First-principles data

1. monoclinic W2Mo2Se7Te in #8, point defect As(Te), 1/4 substitution: r²SCAN+D3(BJ) a 26.86 Å, b lattice parameter 3.326 Å, lattice parameter c 5.758 Å, average nearest-neighbor distance at the 3-coordinate dopant site 2.544 Å, per-atom volume change ΔV/V_0 -1.006 %
2. trigonal HfTa2C3 in #164: MACE-MPA-0 (machine-learned potential) c44 246.6 GPa, isotropic Poisson ratio (VRH) 0.235, polycrystalline longitudinal sound velocity 6.886 km s⁻¹, v_t (polycrystal) 4.054 km s⁻¹, Debye temperature derived from elastic moduli 592.1 K
3. orthorhombic HfSiO4 (hafnium silicate) in #65, (010) surface, 6.5 Å thick film: HSE06@PBE electron affinity 4.65 eV
4. trigonal SrCd2P2 (0001) in #164, 14.6 Å thick film: PBE avg. NN distance r_NN 2.727 Å, distance between the top and bottom atomic planes of the slab 12.34 Å, smallest interatomic separation 2.591 Å
5. YBi3O4Cl4, 2D sheet: HSE06@PBE computed bandgap 4.02 eV
6. orthorhombic Co2Ni4P3 in #38: PBE (remark: doubtful: the cell and its end members may not have kept one structure) formation energy referenced to the P-62m phases of Ni2P and Co2P -19.23 meV per atom
7. orthorhombic HfZrN in #31, point defect Va(Hf)^{×}, 24-atom supercell, referenced to the pure elements: PET-OMAD-S (machine-learned potential) defect formation energy 3.61 eV
8. trigonal MgI2O6 in #143, point defect Va(O)^{×} (next to 1 I and 1 Mg), 27-atom supercell, referenced to the pure elements: PBE+D3(BJ) (remark: doubtful) defect formation energy 2.05 eV
9. hexagonal CoTe (cobalt(II) telluride) in #194, (11-20) surface, 7.9 Å thick film: PBE density of states N(E) averaged over approximately E_F ± 0.4 eV 0.961 states/eV per atom
10. GaP (gallium phosphide), thin (110)-oriented layer, film thickness ~10 Å: PBE electron affinity 4.36 eV
11. monoclinic CdHg2Zn2Te5 in #8, point defect Hg(Zn)^{×} (site 2 of 2), periodic cell with 30 atoms: PBE0 computed maximum bandgap in the neighbourhood of the Fermi energy 1.931 eV, computed electronic gap between occupied and empty levels 1.931 eV
12. monoclinic W2Mo2SeTe7 in #6, point defect Sb(Te) (site 5 of 7), 1/14 substitution: optB88-vdW density of states N(E) averaged over approximately E_F ± 0.4 eV 0.332 states/eV per atom
13. orthorhombic TiGeO4 (010) in #65, 16.3 Å thick film: vdW-DF2 electron affinity 6.95 eV
14. hexagonal BN (boron nitride) in #187, 2D sheet, 3 monolayers: rVV10 avg. NN distance r_NN 1.455 Å, vertical height h between the lowest and highest atoms 6.654 Å, average layer spacing d_avg 3.327 Å
15. thortveitite-type cadmium pyroarsenate (110) in #12, 16.4 Å thick film: PBEsol avg. NN distance r_NN 1.802 Å, distance between the top and bottom atomic planes of the slab 15.49 Å, smallest interatomic separation 1.692 Å
16. MnP-type palladium monogermanide (010), 7.2 Å thick film: PBEsol avg. NN distance r_NN 2.455 Å, distance between the top and bottom atomic planes of the slab 5.274 Å, smallest interatomic separation 2.434 Å
17. rhombohedral Zr3CN in #148, point defect Sc(Zr), 1/18 substitution: PET-OMat-S (machine-learned potential) energy of substitution 0.33 eV
18. orthorhombic Pd2GeSi (010) in #26, 18.8 Å thick film: PBE surface energy σ 1.41 J m-2
19. monoclinic ZrSSe in #12, 2D sheet, 2 monolayers: r²SCAN+D3(BJ) avg. NN distance r_NN 2.605 Å, vertical height h between the lowest and highest atoms 9.308 Å, average layer spacing d_avg 6.083 Å
20. tetragonal ZrSnO4 in #141: LDA+U cell volume per atom 12.9 Å^3/atom
21. tetragonal CuO (cupric oxide) in #131: PBEsol a 2.897 Å, lattice parameter c 5.101 Å, crystallographic density D_x 6.173 g/cm3, avg. NN distance r_NN 1.930 Å, smallest interatomic separation 1.930 Å [measured: CuO (tenorite, C2/c): density = 6.4 g/cm³]
22. B3NP2 in Imm2, neutral O interstitial, 30-atom cell: r2SCAN greatest distance moved by any host atom 0.554 Å
23. monoclinic BiSb3Se2Te4 in #8: PBE+D4 cell volume per atom 30.7 Å^3/atom
24. rhombohedral ZnSnN2 (zinc tin nitride) in #160: PBE0 computed maximum bandgap in the neighbourhood of the Fermi energy 0.743 eV, computed electronic gap between occupied and empty levels 0.743 eV
25. rhombohedral ZnSiN2 (zinc silicon nitride) in #160, (11-20) surface, 6.2 Å thick film: PBE ionization potential (IP) 5.63 eV
26. Ag3Sb in Pmmn, (100) surface, 12.0 Å film: PBE density of states N(E) averaged over approximately E_F ± 0.2 eV 0.264 states/eV per atom
27. monoclinic CoNiAl2 (100) in #4, 13.7 Å thick film: PW91 work function φ 4.57 eV
28. tetragonal GaAl4As5 (100) in #82, 13.5 Å thick film: PBE electron affinity 4.23 eV
29. orthorhombic Pt3Au2Ag (010) in #38, 8.3 Å thick film: r²SCAN+D3(BJ) (remark: doubtful) density of states N(E) averaged over approximately E_F ± 0.2 eV 0.619 states/eV per atom
30. rhombohedral NiFe in #166: PBE magnetic moment per atom 1.61 μ_B/atom [measured: Fe0.5Ni0.5 (alloy, Fm-3m): saturation moment per atom = 1.69 μB (experimental value quoted from Swartzendruber et al.)]
31. ZrGeO4 in I41/a: PBEsol crystallographic density D_x 6.060 g/cm3, avg. NN distance r_NN 1.840 Å, a 4.868 Å, mean interatomic distance between zirconium and its 8 nearest neighbouring atoms 2.198 Å [measured: a = 4.87, c = 10.57 Å (scheelite type)]
32. Cd4Se3S in P-43m, neutral S-on-Se antisite, 32-atom cell: PBEsol mean radial displacement of the defect's first coordination shell (positive outward) -0.087 Å, greatest distance moved by any host atom 0.087 Å